Simulation summary

Calculations on La3Ni2PtSn3 (P-62m) with r2SCAN yield a permittivity at 633 nm (ε1) of 5.0 and a permittivity at 633 nm (ε2) of 25.

Calculations on the 193Ir Mössbauer parameters of hexagonal IrSc$_3$Te$_2$Y$_3$ (P$\bar{6}$2m, hexagonal) with r2SCAN yield an isomer shift against Ir metal (Ir) of 2.39 mm/s.

Calculations on orthorhombic AgAs$_2$InRb$_2$ (Ibam, orthorhombic) with r²SCAN+rVV10 yield an energy above hull of 28 meV/atom, a cohesive energy of 2.73 eV/atom and a density of 5.28 g/cm³.

Calculations on monoclinic C$_{15}$H$_{21}$BrO (P2$_1$, monoclinic) with r²SCAN+rVV10 shifted to the HSE06 gap yield a refractive index at long wavelengths of 1.66, an electronic permittivity of 2.77, a refractive index at 589 nm of 1.68, a birefringence at long wavelengths of 0.048, a birefringence at 589 nm of 0.052 and a Abbe number of 58.

With r2SCAN, we obtain for orthorhombic Ca$_2$Cu$_4$Ga$_5$ (Immm, orthorhombic) a reflectance (450 nm) of 57 %, a reflectance (550 nm) of 58 %, a reflectance (633 nm) of 60 % and a reflectance (650 nm) of 60 %.

With r2SCAN, we obtain for tetragonal Al$_4$Fe$_9$La (I4/mcm, tetragonal) a states at the Fermi level per eV per atom of its element (La 5d) of 0.69, a states at the Fermi level per eV per atom of its element (La 4f) of 0.097, a states at the Fermi level per eV per atom of its element (Fe 3d) of 0.62 and a states at the Fermi level per eV per atom of its element (Al 3p) of 0.35.

With r2SCAN, we obtain for monoclinic Mn$_{10}$N$_8$Zn (C2/m, monoclinic) a volume of 10 Å³ per atom.

Calculations on trigonal Be$_2$H$_8$LiNd (P$\bar{3}$, trigonal) with r2SCAN yield a hole mass (in the ab plane) of 1.0 m_e and a hole mass (along c) of 1.1 m_e.

Calculations on monoclinic CrMoO$_6$Sr$_2$ (P2$_1$/c, monoclinic) with r²SCAN+U yield a formation energy of -2.7 eV per atom.

With r²SCAN+rVV10, we obtain for orthorhombic C$_8$H$_{16}$Br$_4$S$_4$Sn (Cmcm, orthorhombic) a gap slope with pressure of 16.7 meV/GPa, a computed gap slope with log volume of -0.23 eV, a computed least direct gap slope with log volume of -0.15 eV and a hydrostatic bulk modulus of 14.0 GPa.

With r²SCAN+rVV10, we obtain for Sr2CeThAs4 (P2/m) a mean electron effective mass of 38.00 electron masses.

With r2SCAN, we obtain for monoclinic CuRh$_3$V$_2$ (P2/m, monoclinic) a largest spin moment within a sphere of 0.89 μB.

Calculations on Ni3Ga (I4/mmm) with r2SCAN yield an electrons per atom (filled shells, Ni 3d) of 8.9, a band centre from the Fermi level (filled shells, Ni 3d) of -1.98 eV, an electrons per atom (filled shells, Ga 4s) of 1.3, a band centre from the Fermi level (filled shells, Ga 4s) of -7.75 eV, an electrons per atom (filled shells, Ga 4p) of 2.6 and a band centre from the Fermi level (filled shells, Ga 4p) of -4.26 eV.

Calculations on monoclinic CuLiO$_2$ (C2/m, monoclinic) with r2SCAN yield an electrons per atom (filled shells, Cu 3d) of 9.0, a band centre from the valence band top (filled shells, Cu 3d) of -3.12 eV, an electrons per atom (filled shells, O 2p) of 5.1 and a band centre from the valence band top (filled shells, O 2p) of -2.89 eV.

With r2SCAN, we obtain for monoclinic Ir$_3$Ru$_3$V$_2$ (Pm, monoclinic) an absorption of a small sphere in water (400 to 700 nm) of 5.2 μm²/μm³ and an absorption of a small sphere in water (700 to 1350 nm) of 2.7 μm²/μm³.

With r2SCAN, we obtain for orthorhombic Pd$_5$Sb$_3$Sr (Cmcm, orthorhombic) a states at the Fermi level per eV per atom of its element (Sr 4d) of 0.33, a states at the Fermi level per eV per atom of its element (Pd 4d) of 0.28, a states at the Fermi level per eV per atom of its element (Sb 5s) of 0.041 and a states at the Fermi level per eV per atom of its element (Sb 5p) of 0.48.

Calculations on rhombohedral Cu$_3$O$_6$Rh (R3, rhombohedral) with r2SCAN yield a shear modulus of 86.0 GPa, a Young's modulus of 227 GPa, a Poisson ratio of 0.32, a density of 6.65 g/cm³, a hydrostatic bulk modulus of 209 GPa and a universal anisotropy index of 0.09.

With r²SCAN+U, we obtain for trigonal Cr$_{10}$Ni$_3$O$_{18}$ (P$\bar{3}$, trigonal) a gap slope with pressure of 4.1 meV/GPa, a computed gap slope with log volume of -0.90 eV, a computed least direct gap slope with log volume of -0.90 eV, a log moment slope with log volume of 0.25 and a hydrostatic bulk modulus of 221 GPa.

With r2SCAN, we obtain for the 119Sn Mössbauer parameters of orthorhombic In$_3$Mg$_4$Sn (Pmma, orthorhombic) an isomer shift against CaSnO3 or SnO2 (Sn) of 2.42 mm/s, a quadrupole splitting (Sn) of 0.67 mm/s, a field gradient Vzz (Sn) of -7.33 ×10²¹ V/m² and a field gradient's asymmetry (Sn) of 0.79.

Calculations on alpha-titanium (P6$_3$/mmc, hexagonal) with r2SCAN yield a plasma frequency of 3.97 eV, a rms Fermi velocity of 3.62 ×10⁵ m/s, a resistivity times mean free path of 11.8 ×10⁻¹⁶ Ω m², a lowest plasma frequency of 3.86 eV, a highest plasma frequency of 4.17 eV and a resistivity times mean free path along best axis of 10.2 ×10⁻¹⁶ Ω m². As measured, it has a plasma energy of 2.52 eV (Drude fit by eye to infrared optical constants).

Calculations on monoclinic MgNa$_2$Te$_4$U (P2/m, monoclinic) with r²SCAN+rVV10 yield a nearest neighbours (Mg–Te) of 3.00 Å, a nearest neighbours (U–Te) of 3.04 Å and a nearest neighbours (Na–Te) of 3.17 Å.

Calculations on trigonal Br$_6$Pu$_2$Rb (P$\bar{3}$1m, trigonal) with r²SCAN+rVV10 yield an electron density of states mass of 18 m_e, an effective density of conduction states at 300 K of 1.9e+21 per cm³, a distance to the next conduction band of its spin of 0.19 eV, a hole density of states mass of 22 m_e, an effective density of valence states at 300 K of 2.6e+21 per cm³ and a distance to the next valence band of its spin of 0.43 eV.

With r2SCAN, we obtain for LaIr4Ge6 (I-42m) a bulk modulus of 162 GPa.

Calculations on tetragonal Br$_5$Cs$_2$OU (I4mm, tetragonal) with r²SCAN+U yield an electrons per atom (filled shells, Cs 5p) of 6.0, a band centre from the valence band top (filled shells, Cs 5p) of -7.01 eV, an electrons per atom (filled shells, U 6d) of 1.9, a band centre from the valence band top (filled shells, U 6d) of -2.65 eV, an electrons per atom (filled shells, U 5f) of 2.7 and a band centre from the valence band top (filled shells, U 5f) of -0.98 eV.